We ran PBE on CrPSe3 (C2/m) and found that its net magnetic moment μ is 0.00 μB per atom. When orthorhombic TlICl₄ (Imma) is calculated with r²SCAN, the calculated density is 3.46 g/cm^3 and the atomization energy per atom is 2.05 eV atom⁻¹. When rhombohedral TlBiSbTe₂ (R-3m) is calculated with r2SCAN+rVV10, the atomic volume is 33.4 Å³/atom. We ran DD-r2SCANH with spin-orbit coupling on orthorhombic Rb₂Sr(O₂)₂ (Ibam) and found that its DD-r2SCANH minimum direct gap minus fundamental gap is 0.14 eV. We ran r2SCAN+U on orthorhombic NaMnF₃ (Fddd) and found that its calculated density is 3.05 g/cm^3 and its decomposition energy ΔEd (compound minus competing phases) is 50 meV atom⁻¹. When NaMnF3 (Pnma) is measured, the density is 3.492 g/cm³ (X-ray density). We ran PBE on tetragonal PrNi₂Ge₂ (I4/mmm) and found that its formation energy is -0.68 eV atom⁻¹. When monoclinic ordered In₀.₂Al₀.₈As (C2) is calculated with r2SCAN+rVV10, the formation energy is -0.55 eV atom⁻¹. We ran r2SCAN+U on tetragonal NaFeO₂ (I-4m2) and found that its atomic volume is 16.1 Å³/atom. Experiment gives NaFeO2 (Pna21) a volume of 13.60 Å³/atom (diffraction).